Calculations on NiSi2 (Fm-3m, no. 225) (-2.4% uniaxial strain along [001]) with MACE-MPA-0 (machine-learned potential) (remark: without LO-TO splitting) yield a highest Γ-point phonon frequency of 293 cm^-1. Calculations on zinc-blende GaN (F-43m) with PBE+D3(BJ)-ATM (remark: without LO-TO splitting) yield a highest Γ-point phonon frequency of 530 cm^-1. As measured, it has a highest zone-centre phonon of 552 cm⁻¹. Calculations on MgTiO3 (Pm-3m, no. 221) with MACE-MPA-0+D3(BJ) (machine-learned potential) (remark: without LO-TO splitting) yield a highest Γ-point phonon frequency of 643 cm^-1. In experiments on MgTiO3 (R-3), the highest zone-centre phonon is 714 cm⁻¹ (powder, 293 K, Raman spectroscopy). With DFT-PBEsol, we obtain for a free-standing 2D crystal of TaSe2 (+1.5% uniaxial strain along a shortest lattice vector) (remark: without LO-TO splitting) a highest Γ-point phonon frequency of 257 cm^-1. Calculations on InGaAs2 (P3m1) with DFT-PBEsol (remark: without LO-TO splitting) yield a highest Γ-point phonon frequency of 245 cm^-1. Calculations on CdZnTe2 (R3m, no. 160) (+1% biaxial strain in the (0001) plane) with DFT (LDA) (remark: without LO-TO splitting) yield a highest Γ-point phonon frequency of 183 cm^-1. Calculations on CaMgCo2Al8 (Cmmm, no. 65) with PET-OMat-S (machine-learned potential) (remark: without LO-TO splitting) yield a highest Γ-point phonon frequency of 463 cm^-1. Calculations on Ni2AlGe (Fm-3m) (on the lattice of Ni2MnGe) with PET-OMat-S (machine-learned potential) (remark: without LO-TO splitting) yield a highest Γ-point phonon frequency of 291 cm^-1. With DFT-PBEsol, we obtain for Cs4SeS4 (P-43m) (remark: without LO-TO splitting) a highest Γ-point phonon frequency of 280 cm^-1. Calculations on AlSb (Cmcm) with DFT-PBEsol (remark: without LO-TO splitting) yield a highest Γ-point phonon frequency of 253 cm^-1. As measured, AlSb (F-43m) has a highest zone-centre phonon of 319 cm⁻¹ (infrared reststrahlen reflectivity). Calculations on xenotime YPO4 (I41/amd) with PET-OMAD-S (machine-learned potential) (remark: without LO-TO splitting) yield a highest Γ-point phonon frequency of 1027 cm^-1. Experiment gives it a highest zone-centre phonon of 1058 cm⁻¹ (Raman). Calculations on LaMn4In8 (I4/mmm) with PET-OMat-S (machine-learned potential) (remark: without LO-TO splitting) yield a highest Γ-point phonon frequency of 231 cm^-1.